First-principles data

Compound, Space group, Case, Method, Remark, Calculated band gap [eV], expt.
TaHf6, I4/mmm, -, HISS, -, 0.00, -
BN, "F-43m, #216", +2% (111) biaxial strain, PBE0, -, 6.48, "unstrained BN (cubic, F-43m): band gap 6.1 eV"
HfSe3, "P21/m, #11", -2% (001) biaxial strain, LDA, -, 0.00, unstrained HfSe3 (P21/m): band gap 1.02 eV
HfRuCl6, "P-31m, #162", -, r²SCAN, -, 2.01, -
GeBr2, "P63mc, #186", -, HSE06, -, 2.93, -
Li2InBiBr6, "R-3, #148", -, HSE06, -, 2.88, -
Al4InP2Sb3, "Imm2, #44", "uniaxial [001] strain of +1.5%, laterally clamped", WC, -, 0.71, -
Cd2SnZn2Te5, "Cm, #8", -, HSE06, "doubtful: the cells may differ in a second way, such as a distortion that only some of them made, so their differences needn't come from the stated change", 1.40, -
SnGe5Se12, "C2, #5", +2% uniaxial deformation along [100], HSE06, -, 2.50, -
AlBN2, "Pmm2, #25", at 6 GPa, r2SCAN+rVV10, -, 3.13, -
CrFe5Al4, "P4/mmm, #123", -, TASK, doubtful, 0.00, -
TiNb3B4, "Pmm2, #25", -, HSE06, -, 0.00, -
MgLuNi2P2, "P-3m1, #164", in the unit cell of MgLaNi2P2, HSE12s, -, 0.00, -
inverse spinel Fe3O4, -, "uniaxial [110] strain of +2%, laterally clamped", HSE06, -, 0.00, -
K2TeBr4I2, "C2/m, #12", -3% (010) biaxial strain, HSEsol, -, 2.37, -
NbW3Se6Te2, "P3m1, #156", -, HSE06+D3(BJ), -, 0.00, -
NaGaCr2O8, "C2/m, #12", +1.2% (100) biaxial strain, HSE06, -, 3.67, -
InAlPSb, "P3m1, #156", -, HSE06, -, 0.59, -
beta-InSe, -, +2% (0001) biaxial strain, PBEsol0, -, 1.24, "unstrained InSe (P63/mmc): band gap 1.34 eV (single crystal, 17 K, optical absorption edge)"
LaPdZn, "Pnma, #62", "uniaxial [001] strain of +2%, laterally clamped", HSE12s, -, 0.00, -
Mo4AuGeC2, P-6m2, -2.4% uniaxial strain along [11-20], MS0, -, 0.00, -
C9H6CrO3, "P21/m, #11", at 1 GPa, HSE06+D3, -, 4.28, -
MnIrCoSn, F-43m, "+2% uniaxial strain along [110], other dimensions held", PBEsol+DMFT, -, 0.00, -
Tm2PdPtP2, "P-4m2, #115", -, HSE06, doubtful, 0.37, -
C2H18CdN2O12S2, "P-1, #2", at 1.5 GPa, B3LYP+SOC, -, 6.87, -
TiNb, "Pmmn, #59", -, r²SCAN, -, 0.00, -
LiZn2ScO4, "I-42m, #121", -, GW (G₀W₀@HSE06), -, 5.06, -
Ni3Rh3Al2, "Pmmm, #47", -, r²SCAN, -, 0.00, -
Sn3GeO8, "Pmmm, #47", +1% (010) biaxial strain, HSE06@PBE, -, 2.41, -
Al5N2PAs2, "R3m, #160", "R3m chemical order, 20% hetero-pairs", HSE06, -, 0.00, -
CeNF, "R-3m, #166", -, TASK, -, 1.38, -
tetragonal GeS2, "I-42d, #122", -, GW (G₀W₀@PBEsol), -, 3.76, GeS2 (phase not stated): band gap 3.4 eV